Computed values

PBEsol+D3 gives rhombohedral Mg3Cd4S5Se2 [#160] a calculated Eg of 1.71 eV.
DFT-PBEsol predicts that tetragonal Zr6WPt [#139] has a density of states within about 0.2 eV of the Fermi energy of 1.091 states/eV per atom, a Voigt–Reuss–Hill shear modulus of 46.88 GPa, an E_VRH of 124.8 GPa, an elastic constant C11 of 185.7 GPa, an elastic constant C12 of 103.1 GPa and an elastic constant C13 of 97.92 GPa.
DFT-HSE06 gives cubic RhIn2 [#225] a heat of formation of -0.45 eV per atom.
DFT-HSE06 predicts that orthorhombic NbRu2 [#71] (remark: doubtful: it includes the strain energy of another functional's geometry) has a heat of formation of -0.02 eV per atom.
LMBJ gives hexagonal CsPbCO3F [#187] (+1% biaxial strain in the (0001) plane) a calculated Eg of 5.49 eV. Experiment gives unstrained CsPbCO3F (P-6m2) a band gap of 4.1 eV (experimental value quoted from Tran et al. 2014).
DFT-PBEsol gives tetragonal Ti6Mn4CoPd [#139] a min. optical phonon freq. at Γ (imag. as negative) of 85.19 cm-1.
HSEsol gives Ce4Mn4SiGe3 [I4mm] a density of states within about 0.4 eV of the Fermi energy of 0.724 states/eV per atom and a ΔE_mix vs. P4/nmm CeMnSi and P4/nmm CeMnGe of 1.003 meV per atom.
r²SCAN+D3(BJ) gives monoclinic Ba2SrIn2AsP3 [#8] a volume per atom of 28.3 Å³ per atom.
Stillinger-Weber (force field) predicts that Hg2Zn3STe4 [R3m] has a min. optical phonon freq. at Γ (imag. as negative) of 26.43 cm-1.
r²SCAN+rVV10 gives orthorhombic PbMg3SeTe3 [#25] a heat of formation of -0.87 eV per atom.
r²SCAN+D3(BJ) gives orthorhombic Al2In2PAsSb2 [#42] (-2% uniaxial strain along [100]) a ΔE vs. the undeformed cell of 3.132 meV per atom and a σ_uniaxial (tensile > 0) of -1.839 GPa.
DFT-PBEsol predicts that tetragonal Zn5SSe4 [#119] has an elastic constant C13 of 55.12 GPa, an elastic constant C33 of 91.76 GPa, an elastic constant C44 of 40.89 GPa, a ν_VRH of 0.307, a longitudinal sound velocity vl (polycrystalline) of 4.560 km s⁻¹ and a transverse wave speed cT in a polycrystalline solid of 2.405 km s⁻¹.
DFT-r2SCAN gives tetragonal Ge13C [#119] (+2% biaxial strain in the (001) plane) a cell parameter a of 3.983 Å, a c lattice constant of 38.21 Å, a D_calc of 5.239 g cm⁻³, a nearest-neighbor distance averaged over all atoms of 2.401 Å, a shortest center-to-vertex distance in the C coordination polyhedron of 2.235 Å and a longest C–X distance (X = first-shell neighbor) of 2.235 Å.
DFT-PBEsol gives tetragonal SrZn2 [#141] an electron-phonon resistivity at 300 K of 28.8 uOhm cm.
MACE-MPA-0 (machine-learned potential) predicts that tetragonal Ba4Pb3O10 [#139] has a heat of formation of -1.95 eV per atom.
MACE-MPA-0 (machine-learned potential) predicts that orthorhombic CaLaRuCu [#38] has a min. optical phonon freq. at Γ (imag. as negative) of 32.52 cm-1.
DFT (LDA) predicts that orthorhombic MoCoPt2 [#63] (remark: doubtful: it includes the strain energy of another functional's geometry) has a ΔE_mix vs. P63/mmc MoCo3 and P63/mmc MoPt3 of 34.12 meV per atom.
DFT-PBEsol gives InAl2NAs2 [Cm] a volume per atom of 19.2 Å³ per atom.
DFT-PBEsol gives quaternary Heusler CrFeCoGa [#216] (remark: doubtful) an elastic constant C12 of 160.2 GPa, an elastic constant C44 of 145.0 GPa, a largest single-site spin moment (m_max) of 2.480 μB, a ν_VRH of 0.293, a longitudinal sound velocity vl (polycrystalline) of 6.067 km s⁻¹ and a transverse wave speed cT in a polycrystalline solid of 3.284 km s⁻¹.
rVV10 gives rhombohedral Cu2WBr6 [#148] (remark: doubtful) a net spin moment of 0.22 Bohr magnetons per atom.
DFT-PBEsol gives hexagonal MgCN2 (magnesium carbodiimide) [#194] (+2.25% shear strain between [1-100] and [0001]) a min. optical phonon freq. at Γ (imag. as negative) of 33.71 cm-1, a relative permittivity εr (electronic contribution, averaged over directions) of 3.422 and a mean long-wavelength refractive index of 1.850.
PBEsol+D3(BJ) gives rhombohedral CuAlF6 [#148] (remark: doubtful: it includes the strain energy of another functional's geometry) a heat of formation of -2.33 eV per atom.
DFT-PBEsol predicts that Sc4Cu3Ru [Im-3m] has a D_calc of 5.984 g cm⁻³, a nearest-neighbor distance averaged over all atoms of 2.770 Å, a cell parameter a of 6.396 Å, a mean nearest-neighbour (NN) distance of ruthenium for a coordination number of 8 of 2.770 Å and a mean nearest-neighbour (NN) distance of copper for a coordination number of 8 of 2.770 Å.
DFT-PBEsol predicts that Mg2SnSiP4 [I-4] has a longitudinal sound velocity vl (polycrystalline) of 6.045 km s⁻¹, a transverse wave speed cT in a polycrystalline solid of 3.155 km s⁻¹ and a Debye characteristic temperature from elastic data of 371.0 K.